tetragonal Mg3Au4Al (space group I4/mmm, no. 139) | DFT (PBEsol) | elastic constant C33 109.2 GPa | elastic constant C44 55.91 GPa | Poisson's ratio (Hill) 0.368 | longitudinal sound speed in the polycrystalline material 3.602 km/s | shear sound speed (polycrystalline) 1.647 km/s | Debye temperature from elastic constants 215.3 K
rhombohedral KScIn2Br6 (space group R3, no. 146), at 1.5 GPa | HSE06 hybrid DFT | calculated minimum direct band gap 3.492 eV
orthorhombic Mg2Cd2S2SeTe (space group Amm2, no. 38) | PET-OMat-S (machine-learned potential) | G_Hill 15.51 GPa | polycrystalline Young's modulus (Hill) 41.71 GPa | Poisson's ratio (Hill) 0.344 | longitudinal sound speed in the polycrystalline material 4.025 km/s | shear sound speed (polycrystalline) 1.961 km/s | Debye temperature from elastic constants 216.0 K
tetragonal BaVMnP2 (space group I-4m2, no. 119), -2.25% biaxial strain in the (001) plane, other dimensions held | DFT (PBEsol) | nearest-neighbor distance averaged over all atoms 2.494 Å | d_min(Ba–first shell) 3.208 Å | distance from Ba to its farthest first-shell neighbor 3.208 Å
rhombohedral Ta2WCo9 (space group R3m, no. 160) | EAM (force field) (remark: without LO-TO splitting) | top zone-centre optical mode 295 cm⁻¹
tetragonal BiScOS2 (space group P4/nmm, no. 129) | MS0 | volume 19.5 Å³ per atom
monoclinic Li2NiPbO4 (space group P2/m, no. 10) | HSE06 hybrid DFT | maximum site-projected spin moment 1.736 μB
Li2Sn3PbTe6 (space group C2/m), on the lattice of Li2Sn3GeTe6 | TASK | N(E) within ~0.4 eV of EF 0.310 states/eV per atom
orthorhombic Ba2PtPdSn4 (space group Amm2, no. 38) | r2SCAN meta-GGA | volume 27.7 Å³ per atom
Sr4In2Hg6Sn3Ge5 (space group Fmm2) | r2SCAN meta-GGA | volume 26.4 Å³ per atom
1T-Gd2CCl2 | r²SCAN+D3(BJ) | volume 22.3 Å³ per atom; vs experimental value: volume = 23.20 Å³/atom (diffraction)
TiSn2Se6, two-dimensional crystal | DFT (PBEsol) | electron affinity (EA) 5.65 eV
cubic CoPt3 (space group Pm-3m, no. 221), -0.5% uniaxial strain along [001] | LDA (VWN) | N(E) within ~0.2 eV of EF 1.381 states/eV per atom | mean Fermi velocity ⟨vF⟩ 3.381 10⁵ m/s | near-EF spin polarization -39.60 % | maximum site-projected spin moment 1.865 μB; vs experimental value: unstrained CoPt3 (L1_2 ordered, Pm-3m): ordered moment = 1.64 μB (for Co, bulk, chemically ordered, polarized neutron scattering)
BaAuGe3 (space group I4mm) | MACE-MPA-0 (machine-learned potential) | B0 61 GPa
monoclinic ZrSi3C2Ge2 (space group Cm, no. 8), at 1.5 GPa | DFT (PBEsol) | volume 14.5 Å³ per atom
Zr2VAu (space group P4/mmm) | PBEsol+DMFT | maximum PM-phase persistent d-shell moment 1.018 μB | largest instantaneous d-shell magnetic moment 2.126 μB | quasiparticle mass enhancement 1/Z 1.589
cubic V6PdPt (space group Pm-3, no. 200), on the lattice of Ta6PdPt | DFT-LDA | N(E) within ~0.2 eV of EF 1.891 states/eV per atom
rhombohedral CoPdSi4 (space group R-3m, no. 166) | optB88-vdW | calculated bandgap energy 0.00 eV
cubic Pd3Sb (space group Pm-3m, no. 221), on the lattice of Ni3Sb | PET-OMat-S (machine-learned potential) | longitudinal sound speed in the polycrystalline material 6.848 km/s | shear sound speed (polycrystalline) 2.949 km/s | Debye temperature from elastic constants 423.2 K
tetragonal AgAlSiTe4 (space group I-4, no. 82) | DFT-LDA | calculated minimum direct band gap 1.506 eV
SnPAs2 (space group R3m) | r²SCAN+rVV10 | N(E) within ~0.2 eV of EF 0.339 states/eV per atom | mean Fermi velocity ⟨vF⟩ 6.504 10⁵ m/s | G_Hill 14.28 GPa | polycrystalline Young's modulus (Hill) 37.79 GPa | elastic constant C11 92.67 GPa | elastic constant C12 32.98 GPa
WMoO6, two-dimensional crystal, +1.6% biaxial strain in its plane | HSE12s (remark: doubtful) | electron affinity (EA) 6.48 eV
AlB2-type NbB2 (space group P6/mmm, no. 191), +1.5% shear strain between [11-20] and [0001] | DFT (PBEsol) | N(E) within ~0.2 eV of EF 0.339 states/eV per atom | mean Fermi velocity ⟨vF⟩ 8.248 10⁵ m/s | elastic strain energy 1.564 meV/atom | shearing stress (τ) 3.661 GPa
ScNaSnS4 (space group Imma) | PET-OMat-S (machine-learned potential) | volume 24.0 Å³ per atom